Computed values

Formula  Symmetry  Case  Functional  Remark  Result  experimental value
orthorhombic NaPF4  Cmcm  -  PBE+D3(BJ)  -  ΔEf -2.46 eV atom⁻¹  -
cubic LiCuS  F-43m  -  GGA-PBEsol  -  bulk modulus K 77 GPa  -
orthorhombic GeTiO4  Cmmm  in the GeSiO4 lattice  GGA-PBE  -  conduction-band effective mass 0.66 m₀  -
tetragonal CdSb  P4/mmm  in the InSb lattice  optB88-vdW  doubtful  average electron speed at the Fermi level 9.753 10⁵ m/s  -
orthorhombic Ba2SrTi3O9  Pmm2  [001] axis strained uniaxially by -2.4%  GGA-PBE  -  strain energy Es 1.808 meV/atom; σ (uniaxial, tension positive) -1.785 GPa  -
tetragonal NdOI  P4/nmm  -  LDA (VWN)  -  magnetic moment per atom 1.00 μ_B/atom  -
CoClBr  -  sheet  GGA-PBEsol  -  calculated E_gap 0.00 eV  -
hexagonal SrBe3O4  P-62c  -  r²SCAN  -  ΔEf -2.99 eV atom⁻¹  -
monoclinic In3Ag5O4  P2  -  HSE  -  calculated E_gap 0.00 eV  -
CaTaTe3  P63/mmc  -  GGA-PBE  -  volume per atom 31.0 Å^3/atom  -
ScPb2TaO6  Amm2  +1% uniaxial strain along [001]  GGA-PBEsol  without LO-TO splitting  highest-frequency Γ mode without LO–TO splitting 744 cm-1  unstrained ScPb2TaO6 (Fm-3m): highest zone-centre phonon 830 cm⁻¹ (Raman scattering)
monoclinic LiH4GaO4  P2/m  -  MACE-MPA-0 (machine-learned potential)  doubtful: it includes the strain energy of another functional's geometry  ΔEf -1.50 eV atom⁻¹  -
trigonal TaSiC2  P3m1  -  GGA-PBE  -  density of states N(E) averaged over approximately EF ± 0.4 eV 0.309 states/eV per atom  -
hexagonal Mn3Sn  P6_3/mmc  -  GGA-PBEsol  -  density of states N(E) averaged over approximately EF ± 0.2 eV 0.961 states/eV per atom; degree of spin polarisation around EF 12.61 %; largest single-site spin moment (m_max) 1.648 μB  ordered moment 2.54 μB (single crystal, for Mn, single-crystal neutron diffraction at 300 K)
tetragonal Pb2SSe  P4/mmm  at 2 GPa  LDA  -  volume per atom 25.1 Å^3/atom  -
cubic Ba2BiTaO6  Fm-3m  -  GGA-PBE  -  volume per atom 16.3 Å^3/atom  -
trigonal CaInAs  P3m1  -  HSE06@PBE  -  calculated Eg (direct) 0.698 eV  -
cubic CuAl  Pm-3m  -  GGA-PBEsol  -  volume per atom 12.9 Å^3/atom  CuAl (C2/m): volume 14.03 Å³/atom (diffraction)
wurtz-stannite Li2CdSnS4  -  (010) biaxial strain, ε = +1.5%  SevenNet-0 (machine-learned potential)  -  volume per atom 23.9 Å^3/atom  unstrained Li2CdSnS4 (Pmn21): volume 22.48 Å³/atom (296 K, diffraction)
monoclinic ZrTiO4  P2_1/m  (100) biaxial strain, ε = +1.5%  GGA-PBE  -  calculated Eg (direct) 2.771 eV  unstrained ZrTiO4 (alloy, Pbcn): band gap 3.65 eV (diffuse reflectance at room temperature)
hexagonal LiMg2  P6_3/mmc  -  LDA  -  volume per atom 20.4 Å^3/atom  -
rhombohedral SnO2  R32  -  GGA-PBE  -  volume per atom 27.0 Å^3/atom  SnO2 (P42/mnm): volume 11.91 Å³/atom (diffraction)
Si2GeN4  P1  +1% uniaxial strain along [010], other dimensions held  GGA-PBEsol  -  strain energy Es 1.216 meV/atom; σ (uniaxial, tension positive) 3.486 GPa  -
tetragonal Hg2SnSe4  I-4  -  GGA-PBEsol  doubtful: the gap is so narrow that the bands may be crossed or inverted  calculated E_gap 0.10 eV  -
Pb2BiNbO6  Amm2  -  GGA-PBEsol  -  volume per atom 16.8 Å^3/atom  -
monoclinic SnGa4Se7  Pc  [001] axis strained uniaxially by -0.5%  GGA-PBEsol  doubtful  harmonic mean of the directional hole effective masses 1.430 m₀  -
cubic GeCO4  F-43m  -  LDA  -  volume per atom 14.5 Å^3/atom  -
orthorhombic MnReO3F2  Cmcm  -  PBE+U  -  ΔEf -2.32 eV atom⁻¹  -
rhombohedral NaLiTaNbO6  R3  -  GGA-PBE  doubtful  harmonic mean of the directional hole effective masses 2.393 m₀  -
orthorhombic LiGaSe2  Pmn2_1  -  optB86b-vdW  doubtful: it includes the strain energy of another functional's geometry  energy difference ΔE with respect to the I-42d ordered configuration 76.11 meV/atom  -
cubic Ni3AgN  Pm-3m  -  PET-OMat-S (machine-learned potential)  -  Voigt–Reuss–Hill shear modulus 63.21 GPa; Young's modulus E in the Hill approximation 170.4 GPa; second-order elastic constant C11 290.3 GPa; second-order elastic constant C12 134.1 GPa; second-order elastic constant C13 134.3 GPa; second-order elastic constant C33 289.6 GPa  -
rock-salt VC  Fm-3m  (001) biaxial strain, ε = +0.8%  GFN1-xTB (tight binding)  without LO-TO splitting  highest-frequency Γ mode without LO–TO splitting 449 cm-1  -